Calculated properties

HSE run on Ga₂Te₅ (Cc, #9) finished: computed least direct gap with spin-orbit coupling = 1.15 eV; vs lab value: Ga2Te5 (I4/m): smallest direct gap = 1.36 eV (film, optical absorption corrected for scattering)